Simulation summary

- NbAg in P4/nmm: MS-B86bl formation energy 0.22 eV/atom
- Sc2CrNi9 in P4/mmm: vdW-DF2 (remark: doubtful: it includes the strain energy of another functional's geometry) formation energy -0.27 eV/atom
- Na2ScCrO4 in P2/m: PBEsol formation energy -2.42 eV/atom
- NiCu2 in Cmmm, fixed NiAu2 cell: PBEsol density of states within about 0.2 eV of the Fermi level 1.173 states/eV per atom
- TiRhCoPb in F-43m: r²SCAN (remark: not the ground state) volume 15.7 Å³/atom
- BiSBr in Pnma, on the lattice of BiSI: rev-vdW-DF2 (remark: doubtful) hole mass (harmonic mean over directions) 2.076 m_e
- La4Zn4Al3In in Pm, -2.25% uniaxial strain along [100]: r²SCAN density of states within about 0.4 eV of the Fermi level 0.524 states/eV per atom, energy relative to the unstrained cell 3.245 meV/atom, uniaxial stress, positive in tension -1.975 GPa
- Hf3Se4Te2 in C2/m, external pressure of 1.5 GPa: r2SCAN+D3(BJ) volume 26.0 Å³/atom
- SnSe in I4/m: PBEsol volume 31.7 Å³/atom [lab value: SnSe (Fm-3m): volume 27.27 Å³/atom (diffraction)]
- C12H8AgN5O3 in C2, external pressure of 4.5 GPa: SOGGA11 (remark: doubtful) hole mass (harmonic mean over directions) 4.224 m_e
- FeGa3 in P4_2/mnm, uniaxial [100] strain of -0.75%: AM05 theoretical smallest direct gap 0.619 eV
- T′-La2CuO4 in I4/mmm: MS0 density of states within about 0.2 eV of the Fermi level 0.103 states/eV per atom
- NaBeAs in P4/nmm: PBE0 theoretical smallest direct gap 2.759 eV
- Ba2PdF6 in I4/mmm: MACE-MPA-0 (machine-learned potential) (remark: doubtful: it relaxed to a cell whose proportions differ from the given one's by over 8%; without LO-TO splitting) highest zone-center phonon 467 cm-1
- Pb2TiBiSe6 in R-3, biaxially strained by -3% in the (0001) plane: r²SCAN volume 27.8 Å³/atom
- Ta2O5 in Pnma, fixed V2O5 cell: r²SCAN onset of strong absorption (10 per μm) 4.495 eV, reflectance at 589 nm 14.07 %, refractive index at 589 nm 2.200, extinction coefficient at 589 nm 0.000, refractive index at 193 nm 2.220, extinction coefficient at 193 nm 1.006 [lab value: unstrained Ta2O5 (phase not stated): refractive index 2.24 (single crystal, at 514.5 nm)]
- In2Te3 in Imm2: LDA (remark: doubtful: it includes the strain energy of another functional's geometry) formation energy -0.23 eV/atom [lab value: In2Te3 (F-43m): formation enthalpy -47 kcal/mol (298 K)]
- VSnSe3Te in Pm: r2SCAN+D3(BJ) volume 25.0 Å³/atom
- ZrRuCoGe in F-43m: r2SCAN-L magnetic moment 0.25 μB/atom
- Nb2Rh2InSb in I-42d: TPSSh theoretical smallest direct gap 0.803 eV
- Rb2ZnSnTe4 in I-42m: PBEsol density 5.285 g/cm³, mean distance to the nearest neighbour 2.927 Å, lattice constant a 8.736 Å, lattice constant c 7.126 Å, mean distance from the Zn site to its 4 nearest neighbours 2.702 Å
- Ca2Ni6SnC in R-3m, biaxially strained by -2.4% in the (0001) plane: PBEsol volume 14.3 Å³/atom
- HP1-SiS2, uniaxial [001] strain of -3.6%: HSE06+D3 volume 23.6 Å³/atom [lab value: unstrained SiS2 (I-42d): volume 21.34 Å³/atom (diffraction)]
- In3Al3P4As2 in P3m1, +2% biaxial strain in the (0001) plane: PBEsol volume 24.3 Å³/atom